Calculated properties

crystal, space group, system, method, remark, result, experimental value
AuGa2, Fm-3m, "(110) surface, 4.4 Å film", PBE+D3, doubtful: it includes the strain energy of another functional's geometry, surface energy γ 0.98 J/m^2, -
Mn₃MgTe₄, P-4m2, -, PBEsol, -, largest on-site spin moment 4.037 μ_B, -
ZnTe, P6₃mc, "neutral Zn-on-Te antisite defect (site 1 of 2), 32-atom cell, Te-rich", r2SCAN, doubtful: it includes the strain energy of another functional's geometry, formation energy E_f 4.71 eV, -
VTiSi₂ (010), Cmmm, 6.3 Å film, PBE, -, WF 3.88 eV, -
ilmenite-type MgGeO₃ (0001), R-3, 4.6 Å film, PBEsol, doubtful: it includes the strain energy of another functional's geometry, surface energy γ 1.02 J/m^2, -
CdPbSeTe (11-20), R3m, 4.3 Å film, LDA, -, CBM depth below vacuum 3.72 eV, -
MoN, P6₃/mmc, "neutral vacancy on the Mo sublattice (site 2 of 2), 32-atom cell", PBE+rVV10L, -, electronic density of states near the Fermi level (within about 0.4 eV) 0.385 states/eV per atom, -
Pd₄Pt₂GeSi₂, Amm2, -, r2SCAN, doubtful: it includes the strain energy of another functional's geometry, ΔEf -0.61 eV/atom, -
Mn₅O₈, C2/m, -, PBE, -, unit-cell parameter a 9.834 Å; unit-cell parameter b 5.730 Å; c-axis length 4.921 Å, "a = 10.34, b = 5.72, c = 4.85 Å (powder X-ray diffraction, on the paper's own axes)"
KIF₄, Fmmm, "substitutional Se on the I site, 1 in 4", r2SCAN, -, total magnetic moment per cell 1.001 μ_B; largest on-site spin moment 0.514 μ_B, -
AlGaInAs₃, P3m1, "substitutional Si on the Al site, 25% Si", WC, doubtful, total magnetic moment per cell 0.336 μ_B; largest on-site spin moment 0.045 μ_B, -
ordered Cd₀.₄Zn₀.₆S₀.₈Te₀.₂ (11-20), R3m, 6.1 Å film, PBE, -, surface energy γ 0.21 J/m^2, -